DFT results

When substitutional B on the C site (next to 3 Hf and 3 V) in Hf₂VC₃ (space group P-3m1) (substitution level 1/12) is calculated with DFT (PBEsol), the D(E) averaged from about 0.4 eV below to about 0.4 eV above EF is 0.334 states/eV per atom.
We ran HSEsol on the Ba₂TbSbO₆ (110) surface (space group Fm-3m) (thickness t = 6.0 Å) and found that its E_vac − E_CBM is 2.70 eV.
We ran DFT (PBEsol) on a thin (11-20)-oriented layer of BaMoF₆ (thickness: approx. 11 Å, indexing: ordered cell, substitution: Cl for outermost F) and found that its mean nearest-neighbour distance is 2.109 angstrom, its out-of-plane distance between the outermost atoms is 11.46 angstrom and its separation between a replacement atom and the closest atom in the rest of the thin film is 2.321 angstrom.
When antifluorite Mg₂Ge (space group Fm-3m) is calculated with r²SCAN+rVV10, the computed largest gap near EF is 0.399 eV and the computed HOMO-LUMO energy gap ΔEHL is 0.399 eV. In the lab, it shows a band gap of 0.74 eV (extrapolated to 0 K).
When the (110) surface of Pd3Te2 (space group Cmcm) (3.7 Å film) is calculated with hybrid DFT (HSE06) (remark: doubtful: it includes the strain energy of another functional's geometry), the surface energy per unit area is 0.69 J/m2.
When Y2Nb16C9 (space group R3m) (far pair) is calculated with optB88-vdW, the D(E) averaged from about 0.4 eV below to about 0.4 eV above EF is 0.638 states/eV per atom.
We ran hybrid DFT (HSE06) on substitutional H on the O site (site 3 of 4) in BaTeO₄ (space group P2₁/c) (substitution level 1/32) and found that its lattice parameter a is 5.947 angstrom, its lattice constant b is 5.087 angstrom, its c is 14.72 angstrom and its relative change in volume per atom is 0.781 %.
We ran HSE06+D3(BJ) on a neutral Hf monovacancy (next to 3 S and 3 Se) in Hf₂TiSSe₅ (space group P3m1) (calculated in a cell of 36 atoms) (remark: doubtful: the cells may differ in a second way, such as a distortion that only some of them made, so their differences needn't come from the stated change) and found that its computed largest gap near EF is 0.682 eV and its computed HOMO-LUMO energy gap ΔEHL is 0.682 eV.
We ran hybrid DFT (HSE06) on substitutional Sb on the Si site in CuGaSiO₄ (space group I2₁2₁2₁) (substitution level 1/4) and found that its computed largest gap near EF is 1.172 eV, its computed HOMO-LUMO energy gap ΔEHL is 1.027 eV, its total spin magnetic moment of the cell is 1 μB and its largest local spin magnetic moment μ_spin is 0.585 μB.
When a neutral O monovacancy (4-fold site) in MgCoCuO₄ (space group Imma) (calculated in a cell of 28 atoms) is calculated with DFT (PBEsol) (remark: doubtful: the moment doesn't fit the electron count, so bands are partly filled on this k-mesh), the D(E) averaged from about 0.4 eV below to about 0.4 eV above EF is 0.566 states/eV per atom, the spin polarisation of the electronic states near the Fermi level is -12.69 %, the total spin magnetic moment of the cell is 4.984 μB and the largest local spin magnetic moment μ_spin is 1.405 μB.
When the In₄NP₃ (11-20) surface (space group P3m1) (thickness t = 6.0 Å) is calculated with DFT (r2SCAN), the computed minimum direct energy gap is 1.098 eV.
We ran DFT (LDA) on the (100) surface of Pb2HgS3 (space group C2/m) (12.0 Å film) and found that its E_vac − E_CBM is 3.81 eV.
When the (010) surface of GaAl4As2Sb3 (space group Cm) (6.3 Å film) is calculated with hybrid DFT (HSE06), the computed E_gap is 0.69 eV.
When a neutral Al monovacancy (site 1 of 3) in In₄GaAl₃P₈ (space group Pm) (calculated in a cell of 32 atoms) is calculated with DSH (remark: doubtful), the computed largest gap near EF is 0.707 eV, the total spin magnetic moment of the cell is 0.500 μB and the largest local spin magnetic moment μ_spin is 0.297 μB.
When ScFeCo₂C (space group P4/mmm) is calculated with OFR2, the D(E) averaged from about 0.4 eV below to about 0.4 eV above EF is 0.525 states/eV per atom, the spin polarisation of the electronic states near the Fermi level is -17.36 % and the largest local spin magnetic moment μ_spin is 0.681 μB.
We ran DFT (r2SCAN) on the Ti₃IrCo₂ (110) surface (space group P4/mmm) (thickness t = 8.3 Å) (remark: doubtful) and found that its E_vac − EF is 4.25 eV.
We ran DFT (r2SCAN) on the half-Heusler VRuSb (110) surface (space group F-43m) (thickness t = 12.7 Å) and found that its surface energy per unit area is 1.81 J/m2.
When Se substituting for Sb in famatinite Cu3SbS4 (space group I-42m) (1 in 4) is calculated with SOGGA11, the D(E) averaged from about 0.4 eV below to about 0.4 eV above EF is 0.354 states/eV per atom.
When a neutral As-on-Ga antisite (site 2 of 7) in Ga7P2As4Sb (space group Cm) (42-atom cell, from the pure elements) is calculated with rMS-RPBEl (remark: doubtful: it includes the strain energy of another functional's geometry), the E_f is 2.07 eV.
We ran DFT (PBEsol) on a neutral Ga monovacancy (site 2 of 2) in CrGa₂AlO₆ (space group R3) (40-atom supercell, referenced to the pure elements) and found that its E_f is 4.13 eV.
When CaSiO₃ (space group Cmcm) is calculated with DFT (r2SCAN), the computed E_gap is 4.20 eV.
We ran PET-OMAD-S (machine-learned potential) on a neutral Si interstitial in La2RhSi3 (space group P6/mmm) (24-atom cell, from the pure elements) and found that its E_f is 1.17 eV.
When substitutional Ge on the Al site (site 1 of 2) in Ga₂AlAs₃ (space group R3) (substitution level 1/8) is calculated with DD-PBE0, the computed largest gap near EF is 0.849 eV and the largest local spin magnetic moment μ_spin is 0.079 μB.
We ran hybrid DFT (HSE06) on Sb substituting for Lu in fergusonite LuNbO4 (space group C2/c) (25% Sb) and found that its computed largest gap near EF is 3.450 eV and its computed HOMO-LUMO energy gap ΔEHL is 3.450 eV.